ordered inverse spinel TiMg2O4 by r2SCAN → energy of formation -3.16 eV/atom; vs expt.: TiMg2O4 (alloy, Fd-3m): formation enthalpy -3.203 eV/atom (298 K, quoted from thermochemical tables)
PdNb2O6 (space group Immm) by r2SCAN → energy of formation -2.28 eV/atom
barium lanthanum silver sulfide Ba2LaAg5S6 (space group C2/m) by r2SCAN → energy of formation -1.26 eV/atom
lithium hafnium oxide Li8HfO6 (space group R-3) by r2SCAN → energy of formation -2.40 eV/atom
KTl2 intermetallic (space group Imma) by PBE → energy of formation -0.12 eV/atom
Li5Tl2Pb4 intermetallic (space group Immm) by r2SCAN+rVV10 → energy of formation -0.23 eV/atom
sodium yttrium indium oxide Na2YInO4 (space group R-3m) by r2SCAN+rVV10 → energy of formation -2.50 eV/atom
calcium tin iodide CaSnI4 (space group Pmm2) by rev-vdW-DF2 → energy of formation -1.04 eV/atom